Computed values

PBE+U predicts that Ta_{W} in WMoO6 (P4mm) (1 in 4) has a calculated largest energy gap near the Fermi level of 0.403 eV and a calculated energy separation between the highest filled and lowest empty states of 0.000 eV. PW91 predicts that the (100) face of ZrPtGe2 (Pmn2_1) (4.1 Å film) has an E_vac − E_F of 4.35 eV. r2SCAN gives Cs substituting for Ba in BaFe2PAs (I4mm) (1 in 5) a near-Fermi-level density of states (DOS, window half-width ≈ 0.4 eV) of 0.708 states/eV per atom. LDA gives the (100) face of Al3In (I4/mmm) (10.5 Å film) (remark: doubtful: it includes the strain energy of another functional's geometry) a surface formation energy of 0.89 J/m2. HSE03 gives PbSnSSe (R3m) a calculated E_g^dir of 0.322 eV. SevenNet-0 (machine-learned potential) gives the (001) surface of AgCuSn (I4/mmm) (6.4 Å film) a surface formation energy of 0.31 J/m2. PBE predicts that the (100) surface of ZrTiO4 (I-4m2) (3.9 Å film) has a calculated E_g of 3.61 eV. In the lab, bulk ZrTiO4 (alloy, Pbcn) shows a band gap of 3.65 eV (diffuse reflectance at room temperature). GW (G0W0 from PBE) gives Mo4S3Te2Se3 (Pm) a calculated E_g of 1.02 eV.